With r2SCAN meta-GGA, we obtain for GaBe$_2$PTe$_2$ (space group P6$_3$mc, #186) a net magnetic moment of 0.0 μB per atom. With DFT (PBE), we obtain for Ti$_4$B$_2$O$_3$ (space group P$\bar{3}$m1, #164) a density of 5.08 g/cm³, an energy above competing phases of 139 meV/atom, a cohesive energy of 6.67 eV/atom and a states at Fermi level of 0.43 per eV per atom. Calculations on AlCoF6 (space group #2) with r²SCAN+U yield a largest atomic moment of 3.19 μB, a magnetisation of 0.00 T and a lead of parallel spins over the best other order of -3 meV per magnetic atom. With r²SCAN+rVV10, we obtain for potassium aurate (space group Cmcm, #63) a volume of 18 Å³ per atom. When KAuO2 (Pmmm) is measured, the volume is 15.75 Å³/atom (diffraction).